Simulation summary

Calculations on the (110) surface of α-BiLi (9.4 Å film) with optB86b-vdW yield a WF of 3.90 eV.

Experiment gives undoped MgTe (β, wurtzite, P63mc) a band gap of 3.49 eV (direct). Calculations on arsenic on the tellurium site in wurtzite MgTe (1 in 18) with HSE03 yield a calculated maximum bandgap in the neighbourhood of the Fermi energy of 2.701 eV, a calculated energy gap between occupied and unoccupied states of 0.153 eV and a largest atomic spin magnetic moment of 0.235 μB.

Calculations on the (100) surface of AsNiRh (space group No. 129) (3.6 Å film) with PBEsol yield a mean nearest-neighbor separation of 2.389 Å, an extent of the slab's atomic coordinates along the surface normal of 2.068 Å and a smallest interatomic separation of 2.377 Å.

With PBEsol, we obtain for the (100) surface of SrCu2O3 (space group Pmmn) (7.9 Å film) an ionization energy of 4.33 eV.

With LDA, we obtain for the (110) surface of bcc In (10.5 Å film) (remark: doubtful) an electronic DOS in a window of about ±0.2 eV centered on the Fermi energy of 0.449 states/eV per atom.

In the lab, bulk RuS2 (Pa-3) shows a band gap of 1.22 eV (single crystal, optical absorption). With HSE06, we obtain for the (100) surface of RuS2 (space group No. 58) (11.3 Å film) a calculated bandgap energy of 0.00 eV.

Calculations on F5O7V6 (space group No. 38) with PBE yield an electronic DOS in a window of about ±0.4 eV centered on the Fermi energy of 0.493 states/eV per atom, a degree of spin polarisation around EF of 99.41 % and a largest atomic spin magnetic moment of 2.026 μB.

Calculations on Be2SiGeAs4 (space group I-4) with r2SCAN yield an atomic volume of 19.4 A^3/atom.